Simulation summary

Formula, Space group, System, Functional, Theoretical minimum direct band gap [eV], experiment
AlN, F-43m, under biaxial strain of -1% in the (001) plane, HSE06, 5.634, "AlN (F-43m): smallest direct gap = 5.93 eV (film, spectroscopic ellipsometry)"
In2ScAl2N5, R3m, lattice fixed to that of In2GaAl2N5, AM05, 1.282, -
Ge5Si3, P-43m, -, PBEsol, 0.438, -
RbK3Zn2Se4, Cm, -, RS-DDH, 3.843, -